Simulation summary

Compound  Symmetry  System  Functional  Remark  Result  experiment
ZrTe  -  Br substituting for Te in a sheet, 1 in 18  r2SCAN+SOC  doubtful: it includes the strain energy of another functional's geometry  substitutional energy 0.50 eV  -
(010) AlZn2Ba2 surface  C2/m  7.4-Å-thick slab  MACE-MPA-0 (machine-learned potential)  -  γ_surf 0.39 J m⁻²  -
GeO2  Pna21  -  hybrid DFT (HSE06)  -  lattice parameter along the a axis 5.237 Å; cell parameter along the b axis 7.224 Å; lattice parameter c 5.130 Å; volumetric mass density 3.581 g/cc; nearest-neighbor distance averaged over all atoms 1.738 Å; shortest interatomic distance d_min 1.738 Å  GeO2 (tetragonal, P42/mnm): density 6.3 g/cm³
W2NbVO10  P4mm  neutral vanadium antisite on the W site, periodic cell with 28 atoms  r2SCAN+D3(BJ)  -  total spin moment ms of the cell 1.081 Bohr magnetons; largest on-site spin moment 0.674 Bohr magnetons  -
ordered Ga0.25Al0.75As  I-42m  neutral As monovacancy (VAs), periodic cell with 32 atoms  DFT (r2SCAN)  doubtful  computed maximum bandgap in the neighbourhood of the Fermi energy 0.539 eV  undoped Ga0.25Al0.75As (alloy, F-43m): band gap 2.0 eV (300 K, indirect, Schottky barrier photoresponse)
wurtzite GaN  -  As incorporated on the Ga sublattice (AsGa), 1 of 18 replaced  HSEsol  -  computed maximum bandgap in the neighbourhood of the Fermi energy 2.102 eV; computed highest occupied to lowest unoccupied eigenvalue gap 2.102 eV  undoped GaN (wurtzite, P63mc): band gap 3.4 eV (optical)
Fe2LaKO6  P4/mmm  neutral La monovacancy (VLa), periodic cell with 40 atoms  DFT (r2SCAN)  -  mean outward relaxation of the nearest neighbours around the defect 0.088 Å; largest atomic shift in the host crystal 0.095 Å  -
(11-20) Ni2Co3 surface  R-3m  6.1-Å-thick slab  DFT (r2SCAN)  -  γ_surf 2.55 J m⁻²  -
Ga3InLa4O12  P-1  -  DFT (r2SCAN)  -  enthalpy of mixing ΔH_mix from the Pnma end members LaInO3 and LaGaO3 18.12 meV/atom  -
Cu7Ir  Fm-3m  neutral C interstitial (C_i), periodic cell with 32 atoms  DFT-LDA  -  DOS within ~0.4 eV of EF 0.355 states/eV per atom  -
ScSbSeTe2  C2/m  -  MS1  doubtful: it includes the strain energy of another functional's geometry  formation energy -0.84 eV/atom  -
(001) AlGa2InS6 surface  C2/c  12.4-Å-thick slab  hybrid DFT (HSE06)  -  γ_surf 0.41 J m⁻²  -
K2H2MnOF5  P2_1/m  neutral native Mn interstitial (Mn_i), periodic cell with 44 atoms  revPBE0  not the ground state  total spin moment ms of the cell 23 Bohr magnetons; largest on-site spin moment 4.347 Bohr magnetons  -
(010) CoPS surface  P2_1/c  13.4-Å-thick slab  DFT (PBEsol)  -  work function Φ 4.95 eV  -
(10-10) Hf3C2N surface  P-3m1  11.2-Å-thick slab  vdW-DF-cx  doubtful: it includes the strain energy of another functional's geometry  γ_surf 4.42 J m⁻²  -
Sn2SbSe4  Fdd2  -  rMS-RPBEl  -  DOS within ~0.4 eV of EF 0.319 states/eV per atom  -